Formula & Symmetry & Case & Method & Remark & Result & experimental value \\
\hline
gallium(II) sulfide & Pnnm & - & DFT-PBEsol & - & energy of formation -0.60 eV/atom & GaS (P63/mmc): formation enthalpy -210 kJ/mol (298 K) \\
Ta2SrBa3O9 & P-3m1 & (10-10) in-plane biaxial strain of +2.4% & DFT (r2SCAN) & - & lowest optical phonon at the zone centre (negative if imaginary) -87.78 cm⁻¹ & - \\
Ni2CoMn3 & P4/mmm & - & MEAM (force field) & - & highest zone-centre vibration of the computed cell 293.2 cm⁻¹ & - \\
SnAuAg & F-43m & - & GAM & - & calculated band gap 0.00 eV & - \\
SnMg3Se4 & P4/mmm & using the Mg3SnS4 cell parameters & TASK & - & density of states within about 0.2 eV of the Fermi level 0.007 states/eV per atom & - \\
Pd3WTi4 & P4/mmm & - & WC & - & density of states within about 0.2 eV of the Fermi level 1.214 states/eV per atom & - \\
Hf4CN2 & I-4m2 & - & r2SCAN+D3(BJ)-ATM+SOC & - & density of states within about 0.2 eV of the Fermi level 0.522 states/eV per atom & - \\
xenon difluoride & I4/mmm & pressurized to 2 GPa & r2SCAN+D3(BJ) & without LO-TO splitting & top optical phonon 495 cm-1 & - \\
CdMgSe2 & R3m & under uniaxial strain of -3.6% in the [0001] direction & hybrid DFT (HSE06) & - & volume 27.2 Å³/atom & - \\
AuCaRbS2 & Cmme & - & r2SCAN+SOC & - & hole mass (harmonic mean over directions) 1.421 m_e & - \\
LiRbTeBr6 & P312 & - & DFT-PBEsol & - & energy of formation -1.10 eV/atom & - \\
Hf2GaN & P63/mmc & +0.5% uniaxial strain along [1-100] & DFT-PBEsol & - & volume 15.2 Å³/atom & - \\
B1 cadmium sulfide & - & (110) in-plane biaxial strain of +0.5% & DFT-PBEsol & doubtful: the gap is so narrow that the bands may be crossed or inverted & calculated smallest direct gap 1.714 eV & unstrained CdS (P63mc): band gap 2.4 eV (bulk) \\
cubic mercury telluride & F-43m & under uniaxial strain of -0.5% in the [110] direction & B3PW91 & doubtful: the reference from which the result counts may be unsound & energy relative to the unstrained cell -1.041 meV/atom & - \\
tungsten diarsenide & C2/m & (001) in-plane biaxial strain of +1% & hybrid DFT (HSE06) & - & volume 16.9 Å³/atom & - \\
B3NP2 & Imm2 & under uniaxial strain of +3.6% in the [001] direction & GW (G₀W₀@HSE06) & - & calculated smallest direct gap 2.344 eV & - \\